r2SCAN run on G-La2Si2O7, interstitial nitrogen atom (N_i) (remark: with one O atom pushed out of its site) finished: partial atomic volume of a single added N atom = 1.0 Å3
r2SCAN run on Ag2HgSiTe3S (Cm) finished: r2SCAN high-frequency relative permittivity = 9.74
r2SCAN run on Th5C4 (R-3m) (remark: the magnetic order is undecided) finished: magnetic moment = 0.1 Bohr magnetons per atom
r2SCAN+rVV10 run on ordered In0.875Ga0.125P (F-43m), (331) slab (remark: may be polar) finished: surface formation energy = 1.0 J/m^2
r2SCAN run on Zr9C4O2 (C2/m) finished: mass density = 6.54 g/cm^3, cohesive energy per atom = 7.15 eV atom⁻¹, DOS at EF = 0.411 per eV per atom
G0W0 with spin-orbit coupling run on SrP2 (P21/c) finished: calculated electronic band gap = 1.7 eV; vs experimental value: band gap = 1.3 eV (UV-vis spectroscopy)
the study of adsorption in HSE06+D4 (starting from r2SCAN's structures) run on Sr2BiV3O11 (P-1), (001) slab finished: E_ads(H) from HSE06+D4 = -0.25 eV
r2SCAN run on RhCu3 (I4/mmm), (213) surface finished: work function φ = 4.8 eV
r2SCAN run on Zr4Zn2S (C2/m) finished: ΔEf = -0.7 eV atom⁻¹
G0W0 for the filled bands (from r2SCAN, with r2SCAN's spin-orbit coupling) run on SrGa4O7 (C2/c) finished: one-shot GW band gap = 5.21 eV, G₀W₀ quasiparticle bandwidth of the highest group of valence bands = 6.74 eV, calculated Eg − W(upper VB) in G0W0 = -1.53 eV
r2SCAN+rVV10 run on BaMn2O4 (Pbcm), (130) slab finished: surface formation energy = 0.8 J/m^2
HSE06 run on BiHgO2Cl (P21/m) finished: calculated electronic band gap = 3.1 eV
r2SCAN run on Cu3AuIn (Pnma) finished: shear modulus G = 27 GPa, E = 76 GPa
r2SCAN run on MnFe14Si (Cmmm), interstitial nickel atom (Ni_i) (remark: with the framework broken) finished: binding energy of a single interstitial Ni atom = -2.88 eV
r2SCAN+rVV10 run on Ag2HgGeSe3S (Pmn21) finished: magnetic moment = 0.0 Bohr magnetons per atom
r2SCAN run on FeCo8 (I4/mmm), face: (0 0 1) finished: A({001})/A_total from the Wulff construction = 9 %
r2SCAN run on ScV2O4 (I41/amd) finished: ΔEf = -2.9 eV atom⁻¹
vdW-DF-cx run on Ta2Se (P4/nmm), (001) slab finished: surface formation energy = 0.3 J/m^2
HSE06 run on Ba4IrO6 (R-3c) finished: calculated electronic band gap = 1.6 eV
r2SCAN+rVV10 run on La3GeTe2 (Immm) finished: volume = 33 Å3/atom
r2SCAN run on CoPt7 (Fm-3m), (211) surface finished: surface formation energy = 2.0 J/m^2
r2SCANh run on CaLa11In8Ga12O48 (F222) finished: calculated electronic band gap = 0.3 eV
r2SCAN+rVV10 run on ordered Ga0.2Al0.8Sb (Imm2) finished: B0 = 57 GPa
r2SCAN run on rock-salt CaO (Fm-3m) finished: mass density = 3.39 g/cm^3, decomposition energy ΔEd (compound minus competing phases) = -968 meV per atom, cohesive energy per atom = 5.68 eV atom⁻¹; vs experimental value: density = 3.32 g/cm³ (293 K, approximate), cohesive energy = 5.506 eV per atom (298 K, enthalpy of atomisation at 298.15 K)